Computed values

Within DFT (PBE), CHf4N(0 1 0) surface [Cmmm] (slab thickness = 3.8 Å) is found to have a workfunction of 3.71 eV.
MoF3 [R-3c] was studied in rev-vdW-DF2, where its largest atomic spin magnetic moment equals 2.423 Bohr magnetons. Experimentally, it has an ordered moment of 3 μB (distorted ReO3 type, for Mo).
Within DFT-LDA, CuPd2Rh3 [P-62m] is found to have an electronic density of states near the Fermi level (within about 0.4 eV) of 1.720 states/eV per atom, a spin polarization around the Fermi energy of -4.54 % and a largest atomic spin magnetic moment of 0.263 Bohr magnetons.
Within DFT (PBE), Ag2Al2Cu(0 0 1) surface [C2/m] (slab thickness = 13.9 Å) (remark: doubtful) is found to have an electronic density of states near the Fermi level (within about 0.2 eV) of 0.301 states/eV per atom.
Within PET-MAD-S 1.6 (machine-learned potential), Ge3N8SiSn2 [Pm] is found to have an E_f of -0.16 eV/atom.
Within DFT (PBEsol), a neutral Ge vacancy (site 3 of 5) in SiGe5N8 [Pm] (28-atom cell) is found to have a total magnetic moment per cell of 4 Bohr magnetons and a largest atomic spin magnetic moment of 0.781 Bohr magnetons.
Ga3O6Sc [R3] was studied in SevenNet-0 (machine-learned potential), where its mean atomic volume equals 10.5 Å³ per atom.
An Ag atom occupying a Cu lattice site (AgCu) (site 1 of 3) in AuCuSn2 [P312] (Ag doping level: 11.1%) was studied in r²SCAN+D3(BJ), where its electronic density of states near the Fermi level (within about 0.4 eV) equals 0.330 states/eV per atom.
Within DFT-LDA, CdSe2Zn(11-20) surface [P3m1] (slab thickness = 8.3 Å) is found to have a calculated minimum direct band gap of 1.703 eV. Measurements on bulk CdSe2Zn (alloy, F-43m) find a band gap of 2.1 eV (experimental value quoted from Adachi's 2009 compilation).
A film with its surfaces parallel to the (110) planes of AlIr (thickness ≈ 11 Å, W substituted for the outermost Al) was studied in DFT (PBEsol), where its avg. NN distance rNN equals 2.579 angstrom, its thickness excluding van der Waals radii equals 8.832 angstrom and its first-neighbor distance from a substitutional site to the film's host atoms equals 2.597 angstrom.
Within HSE06@PBE, a free-standing 2D crystal of BiSbSeTe2 [R3m] (1 layer thick) (remark: doubtful) is found to have a valence band maximum below the vacuum level of 5.24 eV.
Within RPBE, Ir2NiSi6(1 0 0) surface [Immm] (slab thickness = 3.9 Å) is found to have a calculated band gap of 0.00 eV.
Within vdW-DF-cx, a sheet of 2H-MoTe2 [P63/mmc] (3 layers) is found to have an E_vac − E_CBM of 4.08 eV. In the lab, MoTe2 (P63/mmc) shows an electron affinity of 4.14 eV (film, 5.6 nm, UPS valence edge combined with the Tauc gap).
Within r²SCAN+rVV10, Ga substituting for Sn in inverse spinel Mg2SnO4 [Imma] (1 in 4) (remark: doubtful) is found to have a total magnetic moment per cell of 0.000 Bohr magnetons and a largest atomic spin magnetic moment of 0.000 Bohr magnetons.
A C atom occupying a N lattice site (CN) (next to 3 In and 3 Y) in InN4ScY2 [R3m] (C doping level: 6.25%) was studied in DFT (PBEsol), where its a equals 3.362 angstrom, its c-axis lattice parameter equals 32.27 angstrom, its average distance from the dopant site to its 6 nearest neighbors equals 2.359 angstrom and its volumetric strain based on volume per atom equals 0.714 %.
Within PBE+D3(BJ), MoNbSe8W2 [P3m1] is found to have an electronic density of states near the Fermi level (within about 0.4 eV) of 0.219 states/eV per atom.